formula; space group; case; functional; remark; result; lab value
Th3P4-type Th₃As₄; -; tin at the arsenic position (Sn(As)), 1/16 substitution; LAK; -; "calculated widest gap in the density of states around EF 0.237 eV; calculated energy gap between occupied and unoccupied states 0.000 eV"; undoped Th3As4 (I-43d): band gap 0.39 eV (experimental value quoted from Schoenes et al.)
zinc-blende SiGe; -; niobium at the silicon position (Nb(Si)), 1/27 substitution; CAM-B3LYP; doubtful; "calculated widest gap in the density of states around EF 3.642 eV; calculated energy gap between occupied and unoccupied states 3.642 eV"; Si0.5Ge0.5 (alloy, amorphous): optical gap 1.43 eV (film, hydrogenated a-Si,Ge:H, about 50 at.% Ge, magnetron sputtered, Tauc plot)
Be2STe; I-42d; As substituting for S, 1 in 8; SCAN; -; "calculated widest gap in the density of states around EF 1.932 eV; calculated energy gap between occupied and unoccupied states 0.000 eV"; -
K₂NaIrCl₆; I4/m; iodine at the chlorine position (I(Cl)) (2-fold site), 1/18 substitution; ωB97X; -; "calculated widest gap in the density of states around EF 8.456 eV; calculated energy gap between occupied and unoccupied states 8.456 eV"; -
ZrPtSSe3; -; Y substituting for Zr in a sheet, 1 in 6; HSE06; -; "calculated widest gap in the density of states around EF 1.199 eV; calculated energy gap between occupied and unoccupied states 0.000 eV"; -
AlN; Fm-3m; As substituting for Al, 1 in 27; rVV10; -; "calculated widest gap in the density of states around EF 3.624 eV; calculated energy gap between occupied and unoccupied states 3.624 eV"; undoped AlN (wurtzite, P63mc): band gap 6.28 eV (300 K)
Sc2PbZrO6; Pmn21; -; DD-r²SCANH+SOC; -; "calculated widest gap in the density of states around EF 4.553 eV; calculated energy gap between occupied and unoccupied states 4.553 eV"; -
Hg₃Zn₅S₈; Pm; neutral mercury vacancy (V(Hg)) (site 3 of 3), supercell size: 32 atoms; HSE06; doubtful: the moment doesn't fit the electron count, so bands are partly filled on this k-mesh; "calculated widest gap in the density of states around EF 1.526 eV; calculated energy gap between occupied and unoccupied states 0.000 eV; total spin moment ms of the cell 1.5 μ_B; maximum local spin moment 0.282 μ_B"; -